{"formula": "Sr4GeN4", "sg": "C2/c", "xc": "HSE", "theoretical min. direct gap [eV]": 2.07, "theoretical E_gap with SO coupling [eV]": 1.98}
{"formula": "Ti2Sn3O10", "sg": "Cmm2", "xc": "HSE", "theoretical min. direct gap [eV]": 3.61}
{"formula": "Ruddlesden–Popper Ba₃Sn₂O₇", "xc": "HSE", "theoretical min. direct gap [eV]": 3.97}
{"formula": "BeGeAsP", "sg": "Cc", "xc": "r²SCAN", "theoretical min. direct gap [eV]": 1.39}
{"formula": "Mg₃Sn₂O₇", "sg": "Cmc2₁, no. 36", "xc": "HSE", "theoretical min. direct gap [eV]": 4.31}
{"formula": "SrZr₂O₅", "sg": "Pnma, no. 62", "xc": "HSE", "theoretical min. direct gap [eV]": 5.75, "density [g/cm3]": 4.88, "E_compound − E_competing phases [meV/atom]": 81}
{"formula": "K2Cu2HfSe4", "sg": "C2/m", "xc": "HSE", "theoretical min. direct gap [eV]": 0.66, "theoretical E_gap with SO coupling [eV]": 0.65}
{"formula": "CdS₂O₆F₂", "sg": "P-3, no. 147", "xc": "HSE", "theoretical min. direct gap [eV]": 7.38, "theoretical E_gap with SO coupling [eV]": 6.55}
{"formula": "ordered In₀.₂₅Ga₀.₇₅Sb", "sg": "P-43m, no. 215", "xc": "HSE", "theoretical min. direct gap [eV]": 0.53, "experiment": "In0.25Ga0.75Sb (alloy, F-43m): band gap = 0.5 eV (polycrystal, 300 K, electrical and optical)"}
{"formula": "Ca₂V₃O₈", "sg": "C2/m, no. 12", "xc": "HSE", "theoretical min. direct gap [eV]": 2.72, "density [g/cm3]": 3.85, "E_compound − E_competing phases [meV/atom]": 31}
{"formula": "Ba₅Cr₅O₁₄", "sg": "P-3m1, no. 164", "xc": "HSE", "theoretical min. direct gap [eV]": 1.98, "density [g/cm3]": 5.74, "E_compound − E_competing phases [meV/atom]": 7}
{"formula": "scheelite-type AgTcO4", "sg": "I41/a", "xc": "HSE", "theoretical min. direct gap [eV]": 2.92, "theoretical E_gap with SO coupling [eV]": 2.69}
{"formula": "Cs2InCl5", "sg": "Pnma", "xc": "HSE", "theoretical min. direct gap [eV]": 4.29, "theoretical E_gap with SO coupling [eV]": 4.28}
{"formula": "Cu₃SbS₄", "sg": "Pmn2₁, no. 31", "xc": "HSE", "theoretical min. direct gap [eV]": 0.48, "theoretical E_gap with SO coupling [eV]": 0.48, "experiment": "Cu3SbS4 (famatinite, I-42m): band gap = 0.74 eV (298 K); Cu3SbS4 (tetragonal famatinite, I-42m): band gap = 0.9 eV (ceramic, 300 K, diffuse reflectance)"}
{"formula": "Ag₃B₅O₉", "sg": "P2₁2₁2₁, no. 19", "xc": "HSE", "theoretical min. direct gap [eV]": 3.28, "theoretical E_gap with SO coupling [eV]": 3.21}
{"formula": "Cu₂InGaTe₄", "sg": "I-4, no. 82", "xc": "r²SCAN", "theoretical min. direct gap [eV]": 0.59, "experiment": "Cu2InGaTe4 (alloy, I-42d): band gap = 1.27 eV (film, optical absorption)"}
{"formula": "MgHgSi₂As₄", "sg": "I-4, no. 82", "xc": "r²SCAN", "theoretical min. direct gap [eV]": 1.14}
{"formula": "ordered Ge₀.₁₈₇₅Si₀.₈₁₂₅", "sg": "P1, no. 1", "xc": "r²SCAN", "theoretical min. direct gap [eV]": 1.06}
{"formula": "Sb₃Se₂", "sg": "C2/m, no. 12", "xc": "HSE", "theoretical min. direct gap [eV]": 0.57}
{"formula": "BiSb₃Se₆", "sg": "R3m, no. 160", "xc": "HSE", "theoretical min. direct gap [eV]": 0.67, "theoretical E_gap with SO coupling [eV]": 0.39}
{"formula": "Mg₂ZnSe₂S", "sg": "Cmc2₁, no. 36", "xc": "r2SCANh", "theoretical min. direct gap [eV]": 3.71, "theoretical E_gap with SO coupling [eV]": 3.64, "density [g/cm3]": 3.53, "E_compound − E_competing phases [meV/atom]": 30}
{"formula": "Bi2MgO6", "sg": "P42/mnm", "xc": "HSE", "theoretical min. direct gap [eV]": 1.09, "experiment": "band gap = 1.8 eV (powder, optical band gap)"}
{"formula": "AgBSe2", "sg": "I-42d", "xc": "HSE", "theoretical min. direct gap [eV]": 2.62, "theoretical E_gap with SO coupling [eV]": 2.58}
{"formula": "Al₂Te₂Se", "sg": "Cc, no. 9", "xc": "HSE", "theoretical min. direct gap [eV]": 2.92, "theoretical E_gap with SO coupling [eV]": 2.69}
{"formula": "AgCdInS₃", "sg": "P2₁, no. 4", "xc": "HSE", "theoretical min. direct gap [eV]": 1.73}
{"formula": "K₂Ca₂(CO₃)₃", "sg": "R3, no. 146", "xc": "HSE", "theoretical min. direct gap [eV]": 6.85}
{"formula": "Sr₅Bi₂O₂", "sg": "Ima2, no. 46", "xc": "HSE", "theoretical min. direct gap [eV]": 1.64, "theoretical E_gap with SO coupling [eV]": 1.07}
{"formula": "delafossite LaCuO₂", "sg": "R-3m, no. 166", "xc": "HSE", "theoretical min. direct gap [eV]": 3.97, "theoretical E_gap with SO coupling [eV]": 3.89, "density [g/cm3]": 5.39, "E_compound − E_competing phases [meV/atom]": -38}
{"formula": "monoclinic Lu₂O₃", "xc": "HSE", "theoretical min. direct gap [eV]": 5.74, "theoretical E_gap with SO coupling [eV]": 5.69, "experiment": "Lu2O3 (cubic, Ia-3): band gap = 5.8 eV"}
{"formula": "monoclinic Ce₂Si₂O₇", "xc": "HSE", "theoretical min. direct gap [eV]": 4.36}
{"formula": "Na₂ZnSi₂O₆", "sg": "Fdd2, no. 43", "xc": "HSE", "theoretical min. direct gap [eV]": 5.92}
{"formula": "Mg₂CdZn₂Se₅", "sg": "Imm2, no. 44", "xc": "HSE", "theoretical min. direct gap [eV]": 2.46, "theoretical E_gap with SO coupling [eV]": 2.39}